Simulation summary

compound, symmetry, system, theory, remark, result, measured
SrGeTe₂, P4/mmm, -, DFT-LDA, -, calculated smallest direct gap 1.016 eV, -
CsHgTlCl₆, P312, -, GGA-PBEsol, -, calculated smallest direct gap 2.104 eV, -
C₆H₄N₂O₄, P2₁/c, under 3 GPa, HISS, -, calculated smallest direct gap 3.521 eV, -
Ag₃PSe₄, Pmn2₁, -, HSE06 hybrid DFT, -, calculated smallest direct gap 1.538 eV, -
Ba₆SSe₃Te₂, C2/m, -, PBE0, -, calculated smallest direct gap 3.257 eV, -
rhombohedral BaBiO₃, -, -, r2SCAN meta-GGA, doubtful: the cell's symmetry or starting geometry may have kept it from a lower structure, calculated smallest direct gap 1.269 eV, -
C7H5Br2NO2, P-1, at 1 GPa, HSE06+D3(BJ), -, calculated smallest direct gap 3.813 eV; hole mass (harmonic mean over directions) 2.453 m_e, -
TlPbGeO₃F, P6̄m2, -, GW (G0W0@r2SCAN), -, calculated smallest direct gap 4.364 eV, -
Tl4SiGeS10, P1, on the lattice of In4SiGeS10, DFT-LDA, -, calculated smallest direct gap 1.017 eV, -
SiO₂, P6₃22, -, HSE06 hybrid DFT, -, calculated smallest direct gap 7.314 eV, "SiO2 (P42/mnm): optical gap 8.75 eV (single crystal, 290 K, optical absorption threshold)"
Cs₂Rb₂Ag₂PAs, Pm, -, optB86b-vdW, -, calculated smallest direct gap 1.081 eV, -
MgB₂GeO₆, R3̄, "[11̄00], [0001] shear strain component = +3%", evGW0@r2SCAN, -, calculated smallest direct gap 8.117 eV, -